| compound | space group | system | functional | remark | result | experiment |
|---|---|---|---|---|---|---|
| B3 MgSe | - | - | r2SCAN | - | bulk modulus 50 GPa | MgSe (Fm-3m): bulk modulus = 62.8 GPa (powder, energy-dispersive X-ray diffraction under pressure) |
| Fe2Pt3 | Fdd2 | (100) surface, 4.6 Å film | r2SCAN | - | magnetic moment 1.60 μB per atom | - |
| monoclinic ordered In0.75Ga0.25Te0.25S0.75 | Pm, No. 6 | Sn_In (next to 1 In and 3 S), with 16.7% tin | r2SCAN | doubtful | lattice constant a 4.495 Å; mean distance from the doped site to its 4 nearest neighbours 2.645 Å | - |
| orthorhombic Pd4Au5 | Immm, No. 71 | - | EAM (force field) | - | volume 16.0 Å³ per atom | - |